At the DFT-PBEsol level, orthorhombic ordered MnGaAl₀.₇₅In₀.₂₅ in Imm2, no. 44 shows a mass per unit volume of 6.011 g/cm^3, a mean nearest-neighbour distance of 2.487 Å, an a-axis lattice constant of 5.296 Å, a lattice constant b of 8.417 Å, a cell length c of 8.607 Å and an average distance between Al and its 10 nearest neighbours of 2.729 Å.
At the DFT (r2SCAN) level, tetragonal Sc₄CoRu₃C₈ in I4̄2m, no. 121 shows a mass per unit volume of 5.900 g/cm^3, a mean nearest-neighbour distance of 1.772 Å, an a-axis lattice constant of 4.943 Å, a cell length c of 14.70 Å, an average distance between Ru and its 4 nearest neighbours of 2.147 Å and an average distance between Co and its 4 nearest neighbours of 2.018 Å.
According to DFT-PBEsol, monoclinic Mn₆Fe₆CoNi₂ in Cm, no. 8 (remark: doubtful) has a mass per unit volume of 9.132 g/cm^3, a mean nearest-neighbour distance of 2.386 Å, an a-axis lattice constant of 4.209 Å, a lattice constant b of 7.286 Å, a cell length c of 10.07 Å and a β (conventional cell) of 98.07 °.
According to DFT (r2SCAN), trigonal Ba₂SrFe₂SnO₉ in P3̄m1, no. 164 has a mass per unit volume of 6.499 g/cm^3, a mean nearest-neighbour distance of 2.118 Å, an a-axis lattice constant of 5.620 Å, a cell length c of 6.881 Å, an average distance between Sr and its 12 nearest neighbours of 2.782 Å and an average distance between Ba and its 12 nearest neighbours of 2.825 Å.
At the DFT (r2SCAN) level, orthorhombic Co₃NiIn₁₂ in Amm2, no. 38 shows a mass per unit volume of 8.107 g/cm^3, a mean nearest-neighbour distance of 2.596 Å, an a-axis lattice constant of 7.134 Å, a lattice constant b of 9.638 Å, a cell length c of 9.614 Å and an average distance between Co and its 9 nearest neighbours of 2.682 Å.
According to DFT (r2SCAN), La4PSeS2 in I-4m2 has a mass per unit volume of 5.641 g/cm^3, a mean nearest-neighbour distance of 2.955 Å, an a-axis lattice constant of 5.990 Å, a cell length c of 11.97 Å, an average distance between Se and its 6 nearest neighbours of 3.015 Å and an average distance between S and its 6 nearest neighbours of 2.992 Å.
At the DFT-PBEsol level, CoAg3Ti3Al in C222 shows a mass per unit volume of 7.467 g/cm^3, a mean nearest-neighbour distance of 2.697 Å, an a-axis lattice constant of 5.594 Å, a lattice constant b of 7.727 Å, a cell length c of 5.691 Å and an average distance between Al and its 12 nearest neighbours of 2.812 Å.
According to DFT (r2SCAN), cubic Nb₈TaAl₃Mo₄ in Pm3̄m, no. 221 has a mass per unit volume of 8.473 g/cm^3, a mean nearest-neighbour distance of 2.784 Å, an a-axis lattice constant of 6.481 Å, an average distance between Al and its 8 nearest neighbours of 2.821 Å and an average distance between Ta and its 8 nearest neighbours of 2.762 Å.
According to hybrid DFT (HSE06), orthorhombic ordered In₀.₂₅Al₀.₅Ga₀.₂₅As₀.₅P₀.₅ in Pmm2, no. 25 has a mass per unit volume of 4.099 g/cm^3, a mean nearest-neighbour distance of 2.421 Å, an a-axis lattice constant of 4.000 Å, a lattice constant b of 8.044 Å, a cell length c of 5.669 Å and an average distance between Ga and its 4 nearest neighbours of 2.418 Å.
According to DFT (r2SCAN), orthorhombic Ru₃Co₂RhAl₆ in Cmmm, no. 65 has a mass per unit volume of 7.494 g/cm^3, a mean nearest-neighbour distance of 2.519 Å, an a-axis lattice constant of 4.157 Å, a lattice constant b of 12.47 Å, a cell length c of 5.861 Å and an average distance between Co and its 8 nearest neighbours of 2.528 Å.
According to r²SCAN+rVV10, CuAg2Sn3Sb3 in R3 has a mass per unit volume of 7.764 g/cm^3, a mean nearest-neighbour distance of 2.703 Å, an a-axis lattice constant of 7.139 Å, a cell length c of 14.55 Å, an average distance between Cu and its 6 nearest neighbours of 2.671 Å and an average distance between Ag and its 6 nearest neighbours of 2.861 Å.
At the hybrid DFT (HSE06) level, K2RbAuBr2 in Imm2 shows a mass per unit volume of 3.611 g/cm^3, a mean nearest-neighbour distance of 3.372 Å, an average distance between Rb and its 6 nearest neighbours of 3.465 Å and an average distance between K and its 6 nearest neighbours of 3.394 Å.
According to DFT (r2SCAN), normal spinel magnesium gallate has a mass per unit volume of 5.195 g/cm^3, a mean nearest-neighbour distance of 1.977 Å, an a-axis lattice constant of 8.351 Å and an average distance between Ga and its 6 nearest neighbours of 2.000 Å. As measured, MgGa2O4 (Fd-3m) has a density of 5.298 g/cm³ (spinel, X-ray density) and a = 8.279 Å (spinel, polycrystal, quenched).
At the DFT-PBEsol level, tetragonal Hf₂AgPdCu₂ in I4/mmm, no. 139 shows a mass per unit volume of 12.12 g/cm^3, a mean nearest-neighbour distance of 2.733 Å, an a-axis lattice constant of 4.760 Å, a cell length c of 16.90 Å, an average distance between Pd and its 10 nearest neighbours of 2.794 Å and an average distance between Ag and its 10 nearest neighbours of 2.785 Å.
According to DFT (r2SCAN), orthorhombic MgHfZnCd in Pmmm, no. 47 has a mass per unit volume of 8.312 g/cm^3, a mean nearest-neighbour distance of 2.887 Å, an average distance between Zn and its 14 nearest neighbours of 3.111 Å and an average distance between Cd and its 14 nearest neighbours of 3.111 Å.
According to r²SCAN+D3(BJ), trigonal Hg₃In₂GaTe₃I₃ in P31m, no. 157 has a mass per unit volume of 6.458 g/cm^3, a mean nearest-neighbour distance of 2.717 Å, an a-axis lattice constant of 7.385 Å, a cell length c of 9.062 Å, an average distance between Ga and its 4 nearest neighbours of 2.626 Å and an average distance between In and its 4 nearest neighbours of 2.796 Å.
At the DFT (r2SCAN) level, Ta3Nb2Ge in Cmmm shows a mass per unit volume of 12.70 g/cm^3, a mean nearest-neighbour distance of 2.802 Å, an a-axis lattice constant of 4.452 Å, a lattice constant b of 13.49 Å, a cell length c of 3.489 Å and an average distance between Nb and its 8 nearest neighbours of 2.836 Å.
According to DFT (r2SCAN), orthorhombic Ta₃VN₃ in Fmm2, no. 42 has a mass per unit volume of 13.31 g/cm^3, a mean nearest-neighbour distance of 2.141 Å, an average distance between V and its 4 nearest neighbours of 2.165 Å and an average distance between Ta and its 4 nearest neighbours of 2.150 Å.
According to DFT (r2SCAN), dolerophanite (Cu₂SO₅) has a mass per unit volume of 4.150 g/cm^3, a mean nearest-neighbour distance of 1.630 Å, an a-axis lattice constant of 9.358 Å, a lattice constant b of 6.359 Å, a cell length c of 7.654 Å and a β (conventional cell) of 122.8 °. In experiments on it, the density is 4.17 g/cm³ (dolerophanite, specific gravity) and a = 9.355, b = 6.312, c = 7.628 Å (monoclinic dolerophanite, C2/m setting, x-ray diffraction, on the paper's own axes).
At the hybrid DFT (HSE06) level, BaSr3Cu2Si4O14 in Cm shows a mass per unit volume of 4.188 g/cm^3, a mean nearest-neighbour distance of 1.805 Å, an a-axis lattice constant of 11.64 Å, a lattice constant b of 11.48 Å, a cell length c of 5.125 Å and a β (conventional cell) of 90.61 °.
According to DFT-PBEsol, triclinic Y₂Sc₂Ag₇Hg in P1, no. 1 has a mass per unit volume of 8.661 g/cm^3, a mean nearest-neighbour distance of 2.894 Å, an a-axis lattice constant of 5.150 Å, a lattice constant b of 7.249 Å, a cell length c of 7.304 Å and an average distance between Ag and its 10 nearest neighbours of 2.967 Å.
According to DFT (r2SCAN), Zr2WSi2 in P4/mbm has a mass per unit volume of 8.240 g/cm^3, a mean nearest-neighbour distance of 2.562 Å, an a-axis lattice constant of 6.699 Å, a cell length c of 3.795 Å and an average distance between Zr and its 6 nearest neighbours of 2.751 Å.
At the DFT (r2SCAN) level, orthorhombic Nb₈Mo₆IrRu in Fmmm, no. 69 shows a mass per unit volume of 10.14 g/cm^3, a mean nearest-neighbour distance of 2.759 Å, an a-axis lattice constant of 6.404 Å, a lattice constant b of 9.101 Å, a cell length c of 18.12 Å and an average distance between Ru and its 8 nearest neighbours of 2.778 Å.
According to hybrid DFT (HSE06), monoclinic ordered Ba₀.₅Sr₀.₅GaF₅ in C2, no. 5 has a mass per unit volume of 3.946 g/cm^3, a mean nearest-neighbour distance of 1.972 Å, an a-axis lattice constant of 9.441 Å, a lattice constant b of 6.833 Å, a cell length c of 7.957 Å and a β (conventional cell) of 114.7 °.
According to DFT (r2SCAN), tetragonal Mg₂Y₄MnCrB₂ in I4/mmm, no. 139 has a mass per unit volume of 3.987 g/cm^3, a mean nearest-neighbour distance of 2.519 Å, an a-axis lattice constant of 7.352 Å, a cell length c of 8.210 Å, an average distance between Cr and its 2 nearest neighbours of 2.072 Å and an average distance between Mn and its 2 nearest neighbours of 2.033 Å.
According to DFT (r2SCAN), tetragonal Ta₆AuSb in P4̄m2, no. 115 has a mass per unit volume of 16.18 g/cm^3, a mean nearest-neighbour distance of 2.680 Å, an a-axis lattice constant of 5.246 Å, a cell length c of 10.47 Å and an average distance between Au and its 12 nearest neighbours of 2.925 Å.
At the DFT (r2SCAN) level, tetragonal Ag₂AuNTe₄ in P4̄2₁m, no. 113 shows a mass per unit volume of 7.241 g/cm^3, a mean nearest-neighbour distance of 2.435 Å, an a-axis lattice constant of 6.368 Å, a cell length c of 10.60 Å and an average distance between Au and its 4 nearest neighbours of 2.682 Å.
According to DFT (r2SCAN), triclinic Hf₄ZrSc₃Al₁₂ in P1, no. 1 has a mass per unit volume of 5.695 g/cm^3, a mean nearest-neighbour distance of 2.727 Å, an a-axis lattice constant of 5.544 Å, a lattice constant b of 7.468 Å, a cell length c of 9.579 Å and an average distance between Zr and its 13 nearest neighbours of 3.104 Å.
At the DFT (r2SCAN) level, monoclinic Si₈Ge₃C₃Sn₂ in Pm, no. 6 shows a mass per unit volume of 4.146 g/cm^3, a mean nearest-neighbour distance of 2.144 Å, an a-axis lattice constant of 6.452 Å, a lattice constant b of 3.662 Å, a cell length c of 12.31 Å and a β (conventional cell) of 99.60 °.
According to hybrid DFT (HSE06), CsRbBr2F2 in Cmcm has a mass per unit volume of 3.860 g/cm^3, a mean nearest-neighbour distance of 2.571 Å, an a-axis lattice constant of 5.979 Å, a lattice constant b of 19.99 Å, a cell length c of 5.992 Å and an average distance between Rb and its 5 nearest neighbours of 2.949 Å.
At the HSE06+D3 level, Bi2Te3SeCl8 in P1 shows a mass per unit volume of 4.132 g/cm^3, a mean nearest-neighbour distance of 2.616 Å, an a-axis lattice constant of 7.158 Å, a lattice constant b of 7.386 Å, a cell length c of 9.184 Å and an average distance between Te and its 2 nearest neighbours of 2.602 Å.
At the hybrid DFT (HSE06) level, orthorhombic Y₂Cu₂O₂SeS in Imma, no. 74 shows a mass per unit volume of 5.854 g/cm^3, a mean nearest-neighbour distance of 2.332 Å, an a-axis lattice constant of 5.435 Å, a lattice constant b of 5.450 Å, a cell length c of 17.16 Å and an average distance between Se and its 4 nearest neighbours of 2.508 Å.